DFT results

NbO$_{4}$Y (F$\bar{4}$3m, cubic) | GGA-PBEsol | volume 32 Å³/atom [experimental value: NbO4Y (C2/c): volume = 12.22 Å³/atom (diffraction)]
ScRh3 (Pm-3m) | PET-OMat-S (machine-learned potential) | formation energy -0.6 eV/atom [experimental value: formation enthalpy = -207 kJ/mol, or -0.536 eV per atom (give or take 0.015, by direct synthesis calorimetry)]
LaNaO$_{4}$V (P4/nmm, tetragonal), -1.5% uniaxial strain along [001] | SevenNet-0 (machine-learned potential) (remark: not the ground state) | lowest optical phonon at the zone centre (negative if imaginary) 60.04 cm⁻¹
Zn3S2Se (P3m1) | GGA-PBEsol | calculated band gap 1.5 eV